DFT results

Q: What does HSE06 give for a (001) film of KI (about 10 Å thick, with Na for the outermost K)?
A: The computed bandgap is 4.49 eV.

Task: estimate the PBE0 result for SnGeSi4O12 (space group C222).
Answer: computed bandgap 6.25 eV

Task: estimate the PBE result for orthorhombic Zr6CN5(0 1 0) surface (space group Cmmm) (20.6 Å thick film) (remark: doubtful: it includes the strain energy of another functional's geometry).
Answer: specific surface energy 1.29 J/m2

Q: What does rSCAN give for tetragonal KZnBi(1 0 0) surface (space group P4/nmm) (7.1 Å thick film) (remark: doubtful: it includes the strain energy of another functional's geometry)?
A: The specific surface energy is 0.27 J/m2.

Task: estimate the PW91 result for a (111)-cut slab of AuCu3 (film thickness ~11 Å).
Answer: work function Φ 4.92 eV

Q: What does PBE give for monoclinic MnBiSe2I (space group C2/m)?
A: The max. atomic spin moment ms is 4.169 Bohr magnetons.

Q: What does PET-OMat-S (machine-learned potential) give for cubic AgCuNiSn (space group F-43m) (remark: without LO-TO splitting)?
A: The highest phonon wavenumber at q = 0 (without LO–TO splitting) is 177 1/cm.

Task: estimate the optB88-vdW result for fcc Al(0 0 1) surface (6.0 Å thick film) (remark: doubtful).
Answer: electronic density of states near the Fermi level (within about 0.2 eV) 0.377 states/eV per atom

Task: estimate the HSE06@PBE result for rhombohedral LiGaAsI(11-20) surface (space group R3m) (10.4 Å thick film).
Answer: CBM depth below vacuum 3.78 eV

Q: What does SevenNet-l3i5 (machine-learned potential) give for MgHfAs2 (space group I-42d)?
A: The B0 is 55 GPa.

Task: estimate the SCAN result for Ti at the Y position (Ti_Y) in rhombohedral YAlO3 (space group R32) (25% Ti doping).
Answer: computed widest DOS gap near the Fermi level EF 2.603 eV and computed ε(lowest unoccupied) − ε(highest occupied) 1.048 eV

Task: estimate the MACE-MPA-0 (machine-learned potential) result for neutral H at an interstitial site (H_i) in monoclinic InGaAl2O6 (space group Cm) (30-atom simulation cell, with respect to the elemental phases).
Answer: formation enthalpy 0.15 eV

Q: What does PBEsol give for wolframite-type ScTaO4(0 0 1) surface (space group P2/c) (10.3 Å thick film)?
A: The CBM depth below vacuum is 3.49 eV.

Q: What does r²SCAN+rVV10 give for monoclinic Sb2SeTe2 (space group Cm)?
A: The computed bandgap is 0.15 eV.
In the lab, Sb2SeTe2 (R-3m) shows a band gap of 0.34 eV (296 K, optical transmission).

Task: estimate the PBE result for tetragonal NaLiSc2Te4 (space group P4/mmm).
Answer: cell parameter a 6.020 Å and c 5.844 Å

Task: estimate the PET-OMat-S (machine-learned potential) result for tetragonal ZrSnS4 (space group I-4m2).
Answer: cell volume per atom 26.5 Å³/atom

Q: What does PBE give for orthorhombic HfZr2Ni3Al3(0 1 0) surface (space group Amm2) (11.9 Å thick film)?
A: The work function Φ is 3.72 eV.

Task: estimate the PBEsol result for orthorhombic PtSi(0 0 1) surface (11.8 Å thick film).
Answer: electronic density of states near the Fermi level (within about 0.2 eV) 0.311 states/eV per atom

Task: estimate the PBE+D3(BJ) result for a neutral W vacancy (site 2 of 3) in W3MoSSe7 (space group P3m1) (36-atom cell) (remark: doubtful).
Answer: net spin magnetization integrated over the cell 0.373 Bohr magnetons and max. atomic spin moment ms 0.045 Bohr magnetons

Q: What does PBEsol give for delta-HfN(1 1 0) surface (7.9 Å thick film)?
A: The work function Φ is 3.68 eV.
As measured, HfN (Fm-3m) has a work function of 3.7 eV.

Task: estimate the PBEsol result for orthorhombic Fe2PtPd(1 1 0) surface (space group Pmmm) (8.7 Å thick film).
Answer: magnetization M 1.69 μB/atom

Task: estimate the PBEsol result for monoclinic BaLa2HfO6(0 0 1) surface (space group P21/c) (8.7 Å thick film).
Answer: mean nearest-neighbor separation 2.171 Å, slab thickness d between the centres of the outermost atoms 8.013 Å and minimum interatomic distance 2.008 Å

Task: estimate the LDA result for orthorhombic PtNiSi2(1 0 0) surface (space group Pmn21) (5.2 Å thick film).
Answer: work function Φ 4.94 eV

Task: estimate the PBE result for In at the Ge position (In_Ge) (site 1 of 3) in monoclinic Ge3Si3N8 (space group Cc) (on 1 of 6 sublattice sites).
Answer: computed widest DOS gap near the Fermi level EF 2.789 eV and computed ε(lowest unoccupied) − ε(highest occupied) 0.000 eV